Compound & Symmetry & Case & experimental value & Functional & Remark & Result \\
\hline
rock salt CZr(001) surface & Fm$\bar{3}$m & 4.7 Å thin film & - & GGA-PBE & - & density of states within about 0.2 eV of the Fermi energy 0.102 states/eV per atom \\
Hf$_{2}$In$_{2}$O$_{7}$(010) surface & C2/m & 4.5 Å thin film & - & GGA-PBEsol & - & theoretical E$_{g}$ 2.5 eV \\
AsGa$_{4}$In$_{2}$PSb$_{4}$ & Pm & - & - & LDA & - & V/N 27 Å3/atom \\
NiO & Fm-3m & (001) surface, 10.2 Å film & - & PET-OMAD-S (machine-learned potential) & - & surface energy γ 0.5 J/m² \\
GeSi & Iba2 & neutral germanium self-interstitial (Ge$_{\mathrm{i}}$), in the silicon-rich limit, using a cell of 32 atoms & - & LDA & doubtful: it includes the strain energy of another functional's geometry & formation enthalpy 2.2 eV \\
BrIn & - & ultrathin sheet & - & GGA-PBEsol & - & ionization potential (IP) 5.0 eV \\
MgO(110) surface & - & 9.0 Å thin film & MgO (Fm-3m): electron affinity = 1 eV & PBE0@PBE & - & electron affinity χ 2.1 eV \\
A-type O$_{3}$Y$_{2}$ & P$\bar{3}$m1 & - & O3Y2 (Ia-3): volume = 14.81 Å³/atom (diffraction) & MACE-MPA-0+D3(BJ) (machine-learned potential) & - & V/N 14 Å3/atom \\